| crystal | symmetry | system | functional | remark | longitudinal speed of sound in a polycrystal [km/s] | transverse speed of sound in a polycrystal [km/s] | elastic Debye temperature [K] | measured |
|---|---|---|---|---|---|---|---|---|
| CsF3Hf | Pm-3m, no. 221 | - | CHGNet 0.3.0 (machine-learned potential) | - | 3.675 | 1.885 | 239.1 | - |
| In2Ga2P2SbAs | P1 | - | PET-MAD-S 1.6 (machine-learned potential) | - | 4.505 | 2.524 | 283.7 | - |
| rock-salt tin(II) selenide | Fm-3m, no. 225 | - | r²SCAN | - | 3.981 | 2.298 | 252.3 | SnSe (Pnma): longitudinal speed of sound 2730 m/s (ultrasonic pulse echo), transverse speed of sound 1250 m/s, or 1.25 km/s (ultrasonic pulse echo), Debye temperature 142 K (single crystal, 300 K, from elastic constants, from sound velocities along b, ultrasonic pulse-echo) |
| cubic strontium titanium oxide | - | optimized from Pm-3m input geometry | MACE-MPA-0 (machine-learned potential) | - | 8.003 | 4.668 | 668.4 | longitudinal speed of sound 8.03 km/s (perovskite, isotropic aggregate), transverse speed of sound 4.78 km/s (perovskite structure, polycrystal), Debye temperature 515 K (from heat capacity below 9 K, on a single crystal) |
| metacinnabar (mercuric sulfide) | - | - | LDA | - | 3.349 | 1.411 | 163.1 | HgS (cinnabar, P3121): longitudinal speed of sound 2.4 km/s, transverse speed of sound 1.27 km/s; HgS (phase not stated): Debye temperature 152 K (calorimetric, extrapolated to 0 K) |
| Mg4SnSiO8 | F-43m | - | SevenNet-0 (machine-learned potential) | - | 7.615 | 4.163 | 626.9 | - |
| yttrium platinum bismuth | F-43m, no. 216 | - | BLYP | - | 3.515 | 1.859 | 206.7 | Debye temperature 222 K (single crystal, calorimetric, relaxation calorimetry) |
| CIn | Fm-3m, no. 225 | - | PET-MAD-S 1.6 (machine-learned potential) | - | 5.374 | 2.808 | 390.9 | - |
| Ni | Fm-3m | - | MEAM (force field) | - | 5.912 | 3.229 | 483.4 | longitudinal speed of sound 5.63 km/s (from measured elastic properties), transverse speed of sound 2990 m/s, Debye temperature 375 K (coarse-grained) |
| BiGaO6Sr2 | Fm-3m, no. 225 | - | PBEsol | doubtful | 5.939 | 3.359 | 471.7 | - |
| rock-salt indium(III) nitride | - | - | RPBE | - | 5.771 | 3.340 | 466.3 | InN (P63mc): Debye temperature 660 K (298 K) |
| AgCs2I6Y | Fm-3m, no. 225 | - | SevenNet-l3i5 (machine-learned potential) | - | 2.370 | 1.124 | 105.7 | - |